crystal, symmetry, case, method, remark, theoretical band gap [eV], experiment
CsCuZrS₃, Cmcm, -, vdW-DF-cx, -, 0.62, band gap 1.42 eV (diffuse reflectance)
magnesium bromide (MgBr₂), P3̄m1, -, HSE06 hybrid DFT, -, 5.77, band gap 8.2 eV
K2Mo3O10, C2/c, -, r²SCANh, -, 4.66, -
BaMnF4, Cmc21, -, PBE0, -, 5.99, -
aluminum antimonide (AlSb), -, structure from r2SCAN with the rVV10 vdW correction, LC-ωPBE, -, 5.73, "band gap 1.6 eV (zincblende, 0 K)"
Ba₄Ga₄SnSe₁₂, P4̄2₁c, -, PBE0, -, 3.09, band gap 2.16 eV (tetragonal)
α-beryllium sulfate, -, -, PBE0, -, 9.88, -
KGaSnSe4, I222, on the r2SCAN+rVV10 structure, "G0W0 from r²SCAN, plus r²SCAN's shift by spin-orbit coupling", -, 3.24, "KGaSnSe4 (γ, cubic, Pa-3): band gap 2.1 eV"
alpha-bismuth oxide, -, geometry: r2SCAN, r²SCAN0, -, 4.34, band gap 2.8 eV (approximate)
beta-silver iodide, -, -, RPBE, -, 1.56, band gap 2.8 eV
wurtz-stannite Li₂CdGeS₄, -, geometry: r2SCAN, "G0W0 from r²SCAN, plus r²SCAN's shift by spin-orbit coupling", -, 4.08, "optical gap 3.15 eV (powder, direct, diffuse reflectance)"
rhombohedral antimony telluride, R3̄m, structure from r2SCAN with the rVV10 vdW correction, DD-r²SCANH, "without spin–orbit coupling, which may invert its bands", 0.37, band gap 0.3 eV (rhombohedral)
Ba₃Dy₂P₄S₁₆, Pbcn, -, PBE0, 4f levels left out, 4.17, -
clinopyroxene LiCrGe₂O₆, P2₁/c, -, HSE06+D3, -, 4.96, -
marcasite-type OsP2, Pnnm, on the r2SCAN structure, G0W0 from r²SCAN, -, 1.18, "band gap 1.2 eV (powder, 300 K, optical reflectance)"
Sr₂ZnSn₂OS₆, P4̄2₁m, -, r²SCAN+D3, -, 2.50, band gap 3.52 eV
o-silicon phosphide, -, -, HSE06 hybrid DFT, -, 2.38, band gap 1.71 eV
Pr₃Ga₃Ge₂O₁₀S₃, P6̄2c, -, B3LYP, 4f levels left out, 4.71, -
rock-salt CrN, Fm-3m, on the r2SCAN structure, G0W0 from HSE06 with spin-orbit coupling, -, 1.51, -
Cs2Sb, Pnma, on the r2SCAN+rVV10 structure, TASK, -, 1.60, -
β-strontium cyanamide, R3̄m, -, GGA-PBEsol, -, 3.17, -
Cs₂Hg₃S₄, Ibam, -, DFT-LDA, -, 1.68, band gap 2.81 eV (direct)
AgPd(IO₃)₃, P1̄, geometry: r2SCAN, G0W0 from HSE06, -, 4.22, -
CsTa₃O₆(SeO₃)₂, P3̄m1, geometry: r2SCAN, DD-RSH-CAM with spin-orbit coupling, -, 5.72, -
forsterite (magnesium orthosilicate), Pnma, geometry: r2SCAN, PBE0, -, 7.44, "optical gap 7.5 eV (forsterite, single crystal, onset of absorption, possibly excitonic, band gap may be higher, optical transmission)"
brannerite-type magnesium metavanadate, -, -, HSE06 hybrid DFT, it relaxed far from the starting structure, 4.26, -
Na₂In₂SiS₆, Cc, geometry: r2SCAN, G0W0 from r²SCAN, -, 4.20, band gap 3.27 eV (monoclinic)
KYbSiS₄, P2₁, -, HSE06+D3, -, 2.16, KYbSiS4 (monoclinic): band gap 2.34 eV (single crystal)
LiInS2, Pna21, on the r2SCAN structure, QSGW, -, 4.49, band gap 3.59 eV (298 K)
In6S7, P21/m, -, revPBE+D3, -, 0.16, "band gap 0.64 eV (single crystal, electrical conductivity and Hall coefficient against temperature)"
"europium(II,III) sulfide (Eu₃S₄)", I4̄3d, -, vdW-DF3-opt2, -, 0.00, "optical gap 1.7 eV (Th3P4 type, optical absorption edge)"
sodium peroxide (Na₂O₂), P6̄2m, -, PBE0, -, 4.76, -